Computed values

GGA-PBE predicts that tetragonal InAgSi$_{2}$O$_{6}$ in I$\bar{4}$2m (pressure: 8 GPa) has a calculated VBM–CBM gap of 0.31 eV.
GGA-PBE gives orthorhombic ZrTiH$_{2}$ in Pmmm (-2% isotropic strain within the (010) plane) a calculated VBM–CBM gap of 0.00 eV.
GGA-PBE gives RuPtO4 in Cmmm (+1.5% uniaxial strain along [010], other dimensions held) a calculated VBM–CBM gap of 0.00 eV.
r2SCAN+rVV10 predicts that tetragonal Zn$_{3}$Cu$_{5}$O$_{8}$ in P4mm has a calculated VBM–CBM gap of 0.00 eV.
WC gives SiC in P-6m2 a calculated VBM–CBM gap of 0.00 eV. Experiment gives SiC (8-layer polytype, P63mc) a band gap of 2.8 eV (optical).
r2SCAN+D4 predicts that tetragonal TeBr$_{2}$ in P4$_{2}$/mnm (pressure: 4 GPa) has a calculated VBM–CBM gap of 0.37 eV.
GGA-PBE predicts that monoclinic SiGe in Cm has a calculated VBM–CBM gap of 0.48 eV. In the lab, Si0.5Ge0.5 (alloy, amorphous) shows an optical gap of 1.43 eV (film, hydrogenated a-Si,Ge:H, about 50 at.% Ge, magnetron sputtered, Tauc plot).
GW (G₀W₀@PBE) predicts that SrO2 in I4/mmm has a calculated VBM–CBM gap of 5.08 eV.